Computed values

TiPdZnAl in F-43m / SevenNet-l3i5 (machine-learned potential) / volume per atom 15.2 Å³/atom
cubic magnesium monoxide in Fm-3m, uniaxial [001] strain of +2% / LDA / volume per atom 9.1 Å³/atom; vs experiment: unstrained MgO (Fm-3m): volume = 9.34 Å³/atom (296 K, diffraction)
CO2 in R-3m / PBEsol+D3(BJ) / volume per atom 13.0 Å³/atom; vs experiment: CO2 (Pa-3): volume = 14.82 Å³/atom (150 K, diffraction)
orthorhombic iridium monosilicide / SevenNet-0 (machine-learned potential) / volume per atom 14.6 Å³/atom; vs experiment: volume = 13.99 Å³/atom (diffraction)
orthorhombic SrNiRuSi2 in F222 / HSE06 / volume per atom 17.3 Å³/atom
orthorhombic HfWNb2C4 in Pmmm / HSE06 / volume per atom 11.1 Å³/atom
trigonal TiSi2C3 in P3m1 / PET-OMAD-S+D3(BJ) (machine-learned potential) / volume per atom 11.0 Å³/atom
tetragonal YRhBC in P4/nmm / SOGGA11 / volume per atom 13.4 Å³/atom
tetragonal KGaSnS4 in I-4, under biaxial strain of +1.5% in the (001) plane / LDA / volume per atom 26.6 Å³/atom
rhombohedral PdCu in R-3m / SevenNet-0 (machine-learned potential) / volume per atom 13.7 Å³/atom; vs experiment: PdCu (Pm-3m): volume = 13.34 Å³/atom (diffraction)
triclinic InBiTa2O8 in P-1 / PBEsol / volume per atom 12.7 Å³/atom
monoclinic PtSeSO8 in Cm / HSE06+D3 / volume per atom 14.2 Å³/atom